Calculated properties

Calculations on gallium aluminum antimonide (GaAl2Sb3) (space group P3m1) with PBE yield a computed smallest direct gap of 0.559 eV.
With r2SCAN, we obtain for ordered Hf0.5Zr0.5O2 (space group P-4m2) a computed smallest direct gap of 4.942 eV.
With PBE+D3(BJ)+SOC, we obtain for diindium pentatelluride (In2Te5) (space group I4/m) (+1.5% uniaxial strain along [001]) a computed smallest direct gap of 0.821 eV.
Calculations on a 2D sheet of ClScTe (+2% uniaxial strain along a shortest lattice vector) with r2SCAN yield a computed smallest direct gap of 2.372 eV.
Calculations on tungsten disulfide (WS2) (space group P63/mmc) (on the lattice of WSe2) with SCAN yield a computed smallest direct gap of 1.410 eV. As measured, unstrained WS2 (P63/mmc) has a smallest direct gap of 1.98 eV (300 K, A exciton transition energy, exciton binding not added).
With LDA, we obtain for high tridymite (silica) (-3% uniaxial strain along [1-100]) a computed smallest direct gap of 6.643 eV. Measurements on unstrained SiO2 (P42/mnm) find an optical gap of 8.75 eV (single crystal, 290 K, optical absorption threshold).
Calculations on GeO6Si2 (space group C2) (+1.5% biaxial strain in the (100) plane) with AM05 yield a computed smallest direct gap of 4.584 eV.
With HSE06@PBE, we obtain for Tl2ClI (space group Amm2) a computed smallest direct gap of 2.095 eV.